When WMoN3F3 (space group Cm) (-2.4% biaxial strain in the (100) plane) is calculated with DFT-PBEsol, the length of lattice vector a is 7.857 angstrom, the cell parameter along the b axis is 7.793 angstrom, the lattice parameter c is 3.849 angstrom, the theoretical density is 5.339 g/cc, the ⟨d_NN⟩ is 1.849 angstrom and the shortest N nearest-neighbour distance is 1.706 angstrom.
We ran MACE-MPA-0 (machine-learned potential) on CdZn5S3Se3 (space group P3m1) (+2.25% shear strain between [1-100] and [11-20]) and found that its E_strain is 1.068 meV/atom and its shear stress is 0.662 GPa.
When ordered Sn0.375Si0.625 (space group Cm) is calculated with DFT-PBE (remark: doubtful: it includes the strain energy of another functional's geometry), the formation energy per atom is 0.23 eV/atom.
When orthorhombic SnS (space group Pnma) (-2.4% biaxial strain in the (100) plane) is calculated with rev-vdW-DF2, the theoretical energy band gap is 0.54 eV. Experimentally, unstrained SnS (Pnma) has a band gap of 1.08 eV (300 K, optical absorption).
When IrMoO5 (space group Amm2) (+0.8% biaxial strain in the (001) plane) is calculated with DFT-PBE (remark: doubtful), the average DOS within approximately ±0.2 eV of the Fermi level is 0.278 states/eV per atom.
When RbTl2Bi (space group Fm-3m) (on the lattice of KTl2Bi) is calculated with WC+SOC, the average DOS within approximately ±0.2 eV of the Fermi level is 0.182 states/eV per atom and the mean carrier speed at the Fermi energy is 4.367 10⁵ m/s.
When ZrMoN2 (space group P-6m2) is calculated with revPBE (remark: doubtful: it includes the strain energy of another functional's geometry), the formation energy per atom is -0.78 eV/atom.
When ordered In0.5Ga0.5N (space group P3m1) (+2% biaxial strain in the (0001) plane) is calculated with DFT-PBE, the theoretical energy band gap is 0.38 eV. In the lab, In0.5Ga0.5N (alloy, wurtzite, P63mc) shows a band gap of 1.75 eV (film, 295 K, optical absorption).